| crystal | space group | theory | remark | V/N [Å^3/atom] | experiment |
|---|---|---|---|---|---|
| W<sub>3</sub>GeSi<sub>5</sub> | Fmm2, orthorhombic | GGA-PBE | - | 14.0 | - |
| Sn<sub>2</sub>GeSi<sub>5</sub> | Cm, monoclinic | GFN1-xTB (tight binding) | - | 24.3 | - |
| In<sub>3</sub>P<sub>2</sub>As | Cm, monoclinic | GGA-PBE | - | 27.7 | - |
| magnesium cadmium sulfide MgCd<sub>5</sub>S<sub>6</sub> | P31m, trigonal | PBEsol+D3 | - | 24.1 | - |
| PbTe | P63/mmc | r²SCAN | - | 35.5 | PbTe (Fm-3m): volume 33.73 Å³/atom (diffraction) |
| SnSi<sub>3</sub>O<sub>8</sub> | Pmmm, orthorhombic | rigid-ion Morse (force field) | - | 9.2 | - |
| nickel titanium oxide | R3c, rhombohedral | r²SCAN | not the ground state | 10.0 | NiTiO3 (R-3): volume 10.11 Å³/atom (diffraction) |
| calcium lead hafnium oxide CaPbHf<sub>2</sub>O<sub>6</sub> | Pmm2, orthorhombic | GGA-PBEsol | - | 13.8 | - |
| Fe<sub>3</sub>NiSb<sub>3</sub>As<sub>5</sub> | Pm, monoclinic | PET-OMat-S (machine-learned potential) | - | 17.6 | - |
| mercury magnesium telluride HgMgTe<sub>2</sub> | R3m, rhombohedral | GGA-PBEsol | - | 33.9 | - |
| Cs<sub>4</sub>Hg<sub>2</sub>Te<sub>3</sub>S | Pm, monoclinic | GGA-PBEsol | - | 44.0 | - |
| Na4Zn3HgAs4 | I-42m | GGA-PBEsol | - | 20.8 | - |